Computed values

With MACE-MPA-0 (machine-learned potential), we obtain for CrVN₂Cl₂ (P6̄m2, no. 187) (remark: not the ground state; doubtful: it includes the strain energy of another functional's geometry) a formation energy of -0.33 eV per atom.

With DFT (LDA), we obtain for AgPO3 (R3m) a volume of 12.1 Å³ per atom. Measurements on AgPO3 (P21/c) find a volume of 13.11 Å³/atom (diffraction).

With AM05, we obtain for an ultrathin sheet of YSnSbS₄ (remark: doubtful) an ionization energy of 5.69 eV.

With MS2, we obtain for TlInV₂O₆ (R3̄, no. 148) (R-3 order with 100% unlike pairs) (remark: doubtful: it includes the strain energy of another functional's geometry) a formation energy of -1.63 eV per atom.

With GW (G0W0@PBE), we obtain for Ge₂SeTe (P2₁/m, no. 11) a theoretical smallest direct gap of 0.441 eV.

With DFT-PBEsol, we obtain for LaHg2 (P6/mmm) (-2% biaxial strain in the (0001) plane) a volume of 25.0 Å³ per atom. As measured, unstrained LaHg2 (P6/mmm) has a volume of 25.83 Å³/atom (diffraction).

Calculations on ScSi₂TaO₈ (I4̄m2, no. 119) with SevenNet-l3i5 (machine-learned potential) yield a formation energy of -2.94 eV per atom.

With DFT-r2SCAN, we obtain for Bi₂RuFeO₆ (C2/m, no. 12) (at 3 GPa) a longest distance from Bi to its first shell of neighbours of 2.186 Å and a change in volume of -2.131 %.

With AM05, we obtain for Ca3Hg2 (P4/mbm) a formation energy of -0.61 eV per atom. Measurements on Ca3Hg2 (P4/mbm) find a formation enthalpy of -239 kJ/mol (298 K, Knudsen effusion mass spectrometry).

With rev-vdW-DF2, we obtain for SnGeS2 (Pmc21) a hole mass (harmonic mean over directions) of 0.777 m_e.

Calculations on WMoN₂ (P3̄m1, no. 164) with DFT-PBEsol yield a lattice constant a of 2.827 Å, a lattice constant c of 5.696 Å, a density of 12.96 g/cm³ and a mean distance to the nearest neighbour of 2.163 Å.

With DFT-PBE, we obtain for HgCdZnTe₃ (P3m1, no. 156) a volume of 34.2 Å³ per atom.

Calculations on ZrSi₂ (Fm3̄m, no. 225) with r2SCAN+rVV10 yield a density of states within about 0.2 eV of the Fermi level of 0.873 states/eV per atom and a mean Fermi velocity of 4.934 10⁵ m/s.

With MACE-MPA-0 (machine-learned potential), we obtain for SnGeSi₄ (P3m1, no. 156) a formation energy of 0.09 eV per atom.

With PBE+D3(BJ), we obtain for Ca₃La₃Sn₂ (Pmmm, no. 47) a density of states within about 0.2 eV of the Fermi level of 0.998 states/eV per atom.

Calculations on WMoSe₂Te₂ (P6̄m2, no. 187) (+0.75% uniaxial strain along [1-100]) with rVV10 yield a lattice constant a of 3.486 Å, a lattice constant c of 13.72 Å, a density of 8.006 g/cm³, a mean distance to the nearest neighbour of 2.671 Å, a shortest distance from W to its first shell of neighbours of 2.599 Å and a longest distance from W to its first shell of neighbours of 2.606 Å.

Calculations on Ba₂ScTaO₆ (Pmm2, no. 25) (+1.5% uniaxial strain along [100]) with DFT-r2SCAN yield a longest distance from Ba to its first shell of neighbours of 3.064 Å and a mean transverse strain of -0.383 %.

Calculations on ZrSiO4 (F-43m) with BLYP yield a theoretical smallest direct gap of 4.876 eV.

Calculations on Ba3MgNb2O9 (P-3m1) with DFT-PBE yield a theoretical band gap of 2.85 eV.

With rev-vdW-DF2, we obtain for an ultrathin sheet of GeSb₂SeTe₃ (remark: doubtful) an electron affinity of 4.14 eV.

With PET-OMAD-S+D3(BJ) (machine-learned potential), we obtain for ScSbSeTe₂ (P2₁/m, no. 11) a volume of 27.0 Å³ per atom.

With DFT (LDA), we obtain for LiNiAl2 (Fm-3m) a density of states within about 0.2 eV of the Fermi level of 0.248 states/eV per atom and a mean Fermi velocity of 9.397 10⁵ m/s.

With MACE-MPA-0 (machine-learned potential), we obtain for MnBC (P6̄m2, no. 187) an elastic constant C44 of 57.71 GPa, a Poisson's ratio (Hill average) of 0.282, a longitudinal speed of sound in a polycrystal of 8.617 km/s, a transverse speed of sound in a polycrystal of 4.748 km/s and an elastic Debye temperature of 784.5 K.

Calculations on Ga₃Al₂Sb₅ (R3m, no. 160) (+1.5% uniaxial strain along [11-20]) with MACE-MPA-0 (machine-learned potential) yield an energy relative to the unstrained cell of 1.416 meV/atom and a uniaxial stress, positive in tension of 1.008 GPa.

With DFT-PBE, we obtain for Ag2InGaSe4 (Ama2) a density of 5.372 g/cm³, a mean distance to the nearest neighbour of 2.529 Å, a lattice constant a of 8.547 Å, a lattice constant b of 8.594 Å, a lattice constant c of 12.06 Å and a mean distance from the Se site to its 4 nearest neighbours of 2.622 Å.

Calculations on TaVSe₅ (I4mm, no. 107) (on the lattice of TaNbSe5) with DFT-PBEsol yield a magnetic moment of 0.13 μB per atom.

Calculations on Na2MgSn (P63/mmc) with PBE+D3(BJ) (remark: doubtful: the cell isn't fully relaxed) yield a lowest optical phonon at the zone centre (negative if imaginary) of 79.79 cm⁻¹.

Calculations on ottemannite Sn₂S₃ (+1.5% shear strain between [010] and [001]) with DFT-HSE06 yield a theoretical smallest direct gap of 1.165 eV.

With GFN1-xTB (tight binding), we obtain for CSi3 (P3m1) (+3.6% shear strain between [0001] and [1-100]) a density of states within about 0.2 eV of the Fermi level of 0.049 states/eV per atom, an energy relative to the unstrained cell of 3.392 meV/atom and a shear stress of 1.836 GPa.

With SevenNet-0 (machine-learned potential), we obtain for La2Sc4InGaN8 (Cmmm) a bulk modulus of 184 GPa.

With DFT-PBEsol, we obtain for Sr₂NiMoO₆ (Fm3̄m, no. 225) a formation energy of -2.30 eV per atom. Experimentally, Sr2NiMoO6 (I4/m) has a formation enthalpy of -2418 kJ/mol (powder, 298.15 K, drop solution calorimetry).

Calculations on MgCo₃O₄ (Cm, no. 8) with DFT-PBE yield a volume of 11.9 Å³ per atom.